Simulation summary

With GW (G0W0 from PBE), we obtain for tetragonal Li6O2ClBr [P4/mmm] (+2% biaxial strain parallel to (001)) a calculated band gap of 6.60 eV.

Calculations on SnSi3 [R3m] with GW (G0W0 from PBE) yield a calculated band gap of 0.62 eV.

With GGA-PBE, we obtain for NaCl-type ytterbium monoselenide (+3% biaxial strain parallel to (001)) a calculated band gap of 0.00 eV. As measured, unstrained YbSe (Fm-3m) has a band gap of 1.35 eV (lower end of a quoted experimental range).

With HSE06@PBE, we obtain for orthorhombic SnGe2N4 [Imma] (ε_biax = +1.5% in the (001) plane, all other strains zero) a calculated band gap of 1.18 eV.

With HSE06@PBE, we obtain for LiGaS2 [Pca21] a calculated band gap of 3.28 eV. In experiments on LiGaS2 (orthorhombic Pna21), the band gap is 4.15 eV (single crystal, optical absorption).

Calculations on rhombohedral Na4LiF5 [R-3m] (uniaxially strained by +1% along [0001], zero transverse strain) with PBE+D3 yield a calculated band gap of 6.44 eV.

With GW (G0W0 from PBE), we obtain for hexagonal SrO (strontium oxide) [P63/mmc] (input structure: wurtzite (B4)) a calculated band gap of 4.02 eV. Experimentally, SrO (Fm-3m) has a band gap of 5.7 eV.

Calculations on cubic SnF2 (stannous fluoride) [Fm-3m] (lattice fixed to that of PbF2) with GW (G0W0 from PBE) yield a calculated band gap of 4.89 eV.

Calculations on Al2O3 [R3m] (+1.5% uniaxial strain along [11-20]) with GGA-PBE yield a calculated band gap of 3.94 eV. Experiment gives unstrained Al2O3 (corundum (alpha), R-3c) an optical gap of 8.8 eV (300 K, optical spectroscopy).

Calculations on tetragonal Zn6S5Se [P-4m2] (ε_[110] = +4.5%, uniaxial) with HSE06@PBE yield a calculated band gap of 2.96 eV.

Calculations on orthorhombic TaW2MoS8 [Pmm2] (ε_[100] = +0.8%, uniaxial) with GGA-PBEsol yield a calculated band gap of 0.00 eV.

Calculations on B1 scandium nitride with HSEsol yield a calculated band gap of 0.84 eV. As measured, it has a band gap of 0.9 eV.